Q: What does r²SCAN give for the Fe-Ni compound Fe5Ni2 (R-3m, no. 166)?
A: The calculated band gap is 0.0 eV.

Task: estimate the HSE06+D3 result for Al2BiP (I-42d).
Answer: calculated band gap 1.4 eV

Task: estimate the r²SCAN result for CaPtSb (Pnma).
Answer: calculated band gap 0.0 eV

Task: estimate the HSE06 result for Zn3Mn9O16 (P-4m2).
Answer: calculated band gap 2.8 eV

Q: What does r2SCAN0 give for Ca3(BO3)2 (R-3c)?
A: The calculated band gap is 7.9 eV.

Task: estimate the r²SCAN result for Ti6Al2O (titanium aluminum oxide) (Fm-3m, no. 225).
Answer: calculated band gap 0.0 eV

When Lu2Si2O7 (C2/m) is measured, the optical gap is 7.15 eV (10 K, exciton peak in synchrotron VUV luminescence excitation).
Q: What does an optimally tuned hybrid with spin-orbit coupling give for lutetium disilicate (C2/m, no. 12)?
A: The calculated band gap is 8.0 eV.

When In3AlP4 (alloy, P63mc) is measured, the band gap is 2.05 eV (nanostructure, 300 K, cathodoluminescence).
Task: estimate the HSEsol result for In3AlP4 (indium aluminum phosphide) (P-43m, no. 215).
Answer: calculated band gap 2.1 eV

Q: What does HSE06 give for Ba2Ir3O8 (barium iridium oxide) (C2/m, no. 12)?
A: The calculated band gap is 1.4 eV.

Q: What does r2SCAN+rVV10 give for Ag2HgSnTe4 (I-42m) (remark: without spin-orbit coupling)?
A: The calculated band gap is 0.0 eV.

In experiments on Cu2GeS4Sr (trigonal), the band gap is 2.8 eV.
Q: What does HSE06 give for Cu2GeS4Sr (P3221, no. 154)?
A: The calculated band gap is 2.4 eV.

Task: estimate the HSE06 result for CsPt2S3 (R-3m).
Answer: calculated band gap 2.3 eV

Task: estimate the HSE06 result for CsGdZnO3 (cesium gadolinium zinc oxide) (Cmcm, no. 63).
Answer: calculated band gap 4.4 eV

Q: What does PBEsol give for Cu2In3 (P-3m1)?
A: The calculated band gap is 0.0 eV.

Q: What does r2SCAN+rVV10 give for Hg4STe3 (P-4m2, no. 115)?
A: The calculated band gap is 0.0 eV.

Task: estimate the r²SCAN result for ZrNiIr (Imma).
Answer: calculated band gap 0.0 eV

In the lab, AlP (F-43m) shows a band gap of 2.45 eV (300 K, indirect absorption edge).
Q: What does GW (G₀W₀@r2SCAN) give for B3 aluminium phosphide (start: r²SCAN)?
A: The calculated band gap is 2.6 eV.

Task: estimate the DD-RSH-CAM with spin-orbit coupling result for MgZn2Se3 (magnesium zinc selenide) (Cc, no. 9).
Answer: calculated band gap 3.4 eV

Task: estimate the HSE06 result for Ca2S5Sb2 (P21/c, no. 14).
Answer: calculated band gap 2.1 eV

Q: What does G0W0 with spin-orbit coupling give for KInTe2 (potassium indium telluride) (I4/mcm, no. 140)?
A: The calculated band gap is 2.1 eV.

Q: What does HSE06 give for BrTeY (Pmmn, no. 59)?
A: The calculated band gap is 2.0 eV.

Task: estimate the r²SCAN result for O6RbTe2Y (Pnma, no. 62).
Answer: calculated band gap 3.5 eV

Task: estimate the HSE06 result for Al17N3O21 (P1, no. 1).
Answer: calculated band gap 5.9 eV

Q: What does HSE06 give for BiInO4 (bismuth indium oxide) (Cmmm, no. 65)?
A: The calculated band gap is 0.9 eV.